Calculated properties

crystal, space group, system, theory, remark, volume [Å³ per atom], experiment
Mg2Zn3Al, "R-3m, no. 166", +1.6% biaxial strain in the (0001) plane, PET-OMAD-S (machine-learned potential), -, 16.8, -
Ge3Si4, "R3m, no. 160", -, r²SCAN, -, 21.2, -
CsLaS2, "R3m, no. 160", -, PET-MAD-S 1.6+D3(BJ) (machine-learned potential), -, 32.1, -
Sn3Pb2Si3, "Amm2, no. 38", at 1 GPa, r²SCAN+rVV10+SOC, -, 29.3, -
CaCN2, "P63/mmc, no. 194", -, GGA-PBEsol, -, 14.3, CaCN2 (R-3m): volume 14.54 Å³/atom (diffraction)
NbCdI4, "C2/m, no. 12", -, vdW-DF2, "doubtful: the cells may be in different spin or electronic states, so their differences needn't come from the stated change", 40.1, -
MgCrTeO6, "P312, no. 149", -, HSE, -, 10.8, -
Ca2InGaN2, "P4mm, no. 99", at 6 GPa, AM05, -, 15.7, -
MoW3, "Immm, no. 71", -, SevenNet-l3i5 (machine-learned potential), -, 16.1, -
MgYNi2P2, "P-3m1, no. 164", -, HSEsol, -, 15.1, -
Mg2STe, "I-42d, no. 122", at 3 GPa, r²SCAN, -, 26.1, -
LaAg3Zn, Cm, -, BEEF-vdW, -, 22.4, -
Tl3H2Br, "Immm, no. 71", at 1.5 GPa, LDA, -, 20.4, -
Cr3N, P6322, -4.5% biaxial strain in the (0001) plane, HSE, -, 9.3, -
Zn3Se2Te, "P3m1, no. 156", -, Stillinger-Weber (force field), -, 24.7, -
HfTiZr6Pd4, "I4mm, no. 107", -, PET-OMat-S (machine-learned potential), -, 19.6, -
TiNb2C2, "Immm, no. 71", -, MACE-MPA-0 (machine-learned potential), -, 12.8, -
Zr3S2Se2Te2, "C2/m, no. 12", -, HSE06+D3(BJ), -, 24.8, -
GeN, "Pnnm, no. 58", -, GGA-PBEsol, -, 14.7, -
ZrTi2Te6, "P-31m, no. 162", -, HSE06+D3(BJ), -, 25.7, -
Be3MgSeTe3, "R3m, no. 160", -, r²SCAN, -, 23.7, -
Ti3Pt3Ge2C, "I-4m2, no. 119", -, PET-OMAD-S (machine-learned potential), -, 16.2, -
WNbS2Se2, "Amm2, no. 38", -, HSE06+D3(BJ), -, 18.5, -
cubic diamond (C), -, -3% biaxial strain in the (110) plane, LCBOP (force field), -, 5.3, unstrained C (Fd-3m): volume 5.67 Å³/atom (diffraction)
Rb2AuF, R-3m, -, r²SCAN, -, 30.3, -
α-Sn, Fd-3m, +2.4% biaxial strain in the (001) plane, MACE-MPA-0 (machine-learned potential), -, 36.4, unstrained Sn (Fd-3m): volume 34.19 Å³/atom (diffraction)
VPt5, "P4/mmm, no. 123", -, r²SCAN, -, 14.9, -
Cd2Zn3SSe4, "Cm, no. 8", -, HSE, -, 24.6, -
Ca3Ti2O7, "I4/mmm, no. 139", -, rigid-ion Morse (force field), -, 12.0, -
TiAl2, "P6/mmm, no. 191", -, GGA-PBEsol, -, 15.8, TiAl2 (Cmmm): volume 16.09 Å³/atom (diffraction)
ZnSiSb2, "I-42d, no. 122", -, r²SCAN, -, 27.5, -
D019 WCo3, "P63/mmc, no. 194", -1% uniaxial strain along [0001], r²SCAN, -, 11.3, unstrained WCo3 (P63/mmc): volume 11.69 Å³/atom (diffraction)